First-principles data

At the DFT (r2SCAN) level, a Si_i center in rhombohedral Hf4 N3 (R3m) shows a single-atom silicon binding energy in the host of -1.03 eV, a volume occupied by a single inserted Si atom of 16.8 Å3 and a net cell magnetic moment change ΔM for one added Si atom of -4.71 μB. At the DFT (r2SCAN) level, tetragonal SrSnO3 (I4/mcm) shows an elongation ratio of the Wulff shape of 1.054, a Wulff shape flatness of 1, an average surface energy of the equilibrium crystal shape of 1.40 J m-2, an energy of formation of a 5 nm nanocrystal of -2.330 eV atom⁻¹ and an equilibrium crystal shape (ECS) sphericity Ψ of 0.95. According to DFT (PBEsol), the (101) surface of Ti5Si4 (P41212) has a surface energy of 2.2 J m-2. According to DFT (r2SCAN), Zr6O2N (Pnnm) has a formation energy per atom of -1.8 eV atom⁻¹. According to r2SCAN+rVV10, Bi2GeO5 (Cmc21) has a CB to CB+1 separation ΔE at the CBM k-point of 1.33 eV, a minimum energy spacing between the highest and second-highest valence bands near the band edge of 0.23 eV, a minimum eigenvalue of the hole effective-mass tensor of 0.82 m_0, a highest hole effective mass in any crystal direction of 7.56 m_0, a depth of the highest opposite-spin valence state below the valence band maximum of 0.00 eV and a splitting between the top two valence bands at the VBM of 0.50 eV. At the DFT (r2SCAN) level, orthorhombic Bi2 Ca1 O5 (Pbca) shows a volume per atom of 15 Å³/atom. According to DFT (r2SCAN), rhombohedral Al3 Re1 Y2 (R-3m) has a magnetic moment of 0.0 μB per atom. According to DFT (r2SCAN), U3Zr5N8 (R-3m) has a formation energy per atom of -1.8 eV atom⁻¹. At the DD-r2SCANH with spin-orbit coupling level, Y3InO6 (R-3) shows a calculated band gap Eg of 6.4 eV. Measurements on Y1.5In0.5O3 (alloy, Ia-3) find a band gap of 4.7 eV (film, UV-vis transmission). According to DFT (r2SCAN), tetragonal Sb3 Si1 Zr2 (P-4m2) has a formation energy per atom of -0.6 eV atom⁻¹. At the DFT (r2SCAN) level, a F_i center in rhombohedral C2 Zr3 (R-3m) shows a single-atom fluorine binding energy in the host of 4.51 eV, a volume occupied by a single inserted F atom of 0.6 Å3 and a net cell magnetic moment change ΔM for one added F atom of 0.00 μB. At the DFT (r2SCAN) level, orthorhombic In1 Nb12 Sn3 (Pmmm) (remark: the magnetic order is undecided) shows a magnetic moment of 0.1 μB per atom. At the r2SCAN+rVV10 level, a neutral V_Cu center in cubic Ag1 Cu4 Zr1 (F-43m) (Cu-rich chemical potentials) shows a formation enthalpy of 1.3 eV. According to DFT (r2SCAN), the (110) facet of orthorhombic Ge2 Nd1 Ni1 (Cmcm) (spin-unpolarized) has a surface energy of 1.2 J m-2. According to DFT (r2SCAN), orthorhombic Y2TiO5 has a hole self-trapping energy of 0.65 eV, a position of the hole polaron level relative to the valence band edge of 1.84 eV and a depth of the small hole polaron state localised on oxygen of 1.84 eV. According to DFT (r2SCAN), cubic perovskite BaMoO3 (Pm-3m) has a formation energy per atom of -2.7 eV atom⁻¹. Experiment gives BaMoO3 (Pm-3m) a formation enthalpy of -1234 kJ/mol. According to DFT (r2SCAN), the (311) facet of orthorhombic Ga2 Zr1 (Cmmm) has a surface energy of 1.4 J m-2. At the DFT (r2SCAN) level, the (010) facet of triclinic Bi1 Cu1 O8 W2 (P-1) shows a surface energy of 0.5 J m-2. At the r2SCAN+rVV10 level, triclinic C5H8O5N2 (P-1) shows a compression modulus of 23 GPa. At the r2SCAN+rVV10 level, Mn5Si3-type Y5Si3 shows a compression modulus of 77 GPa. According to r2SCAN+rVV10, monoclinic Ag1 Cr1 P2 Se6 (C2/c) has a shear modulus G of 16 GPa and an elastic modulus (E) of 42 GPa. At the DFT (r2SCAN) level, the (100) facet of monoclinic Al4 Ba6 O15 Y2 (P2/c) (remark: perhaps lowered by a distortion) shows a surface energy of 1.0 J m-2. At the r2SCANh level, Sr23ScSn4O32 (Cmmm) shows a formation energy per atom of -2.8 eV atom⁻¹. At the DFT (r2SCAN) level, W3Mo (Fm-3m) shows a shear modulus G of 149 GPa and an elastic modulus (E) of 386 GPa. At the r2SCAN+U level, the (110) surface of Mo2(PO4)3 (P1) shows a surface energy of 0.9 J m-2. At the DFT (r2SCAN) level, cubic Al2 Rh1 (Fm-3m) shows a volume per atom of 16 Å³/atom. According to DFT (r2SCAN), Mn at infinite dilution in monoclinic C5 Nb2 Ta4 (C2/m) has a solution energy of Mn of 0.80 eV, a solution energy of Mn at the solubility limit of 0.80 eV and a change in crystal volume on incorporating a single manganese impurity of -0.6 Å3. At the DFT (r2SCAN) level, rhombohedral Sb1 Sc3 Se2 (R-3m) shows a shear modulus G of 48 GPa and an elastic modulus (E) of 120 GPa. At the r2SCAN+rVV10 level, tetragonal Cd1 Hg1 Sb4 Sn2 (I-4) shows a magnetic moment of 0.0 μB per atom. According to the study of adsorption in BEEF-vdW (on RPBE's structures), the (110) facet of cubic Cu3 Sb1 Se4 (P-43m) has a standard deviation of the hydrogen adsorption energy over the BEEF-vdW ensemble of 0.09 eV, a Bayesian error estimate for the CO adsorption energy (BEEF-vdW) of 0.14 eV and a σ_BEEF-vdW(ΔE_ads(H) − ΔE_ads(CO)) of 0.15 eV. At the hybrid DFT (HSE06) level, monoclinic Ba1 Rh2 Si9 (C2/c) shows a calculated Eg^dir of 0.54 eV. At the hybrid DFT (HSE06) level, orthorhombic Ba1 Nb2 O4 (Pbcm) shows a calculated Eg^dir of 1.49 eV, a calculated band-gap energy (incl. SOC) of 1.44 eV, a density of 6.51 g/cm^3 and an E_compound − E_competing phases of 11 meV/atom.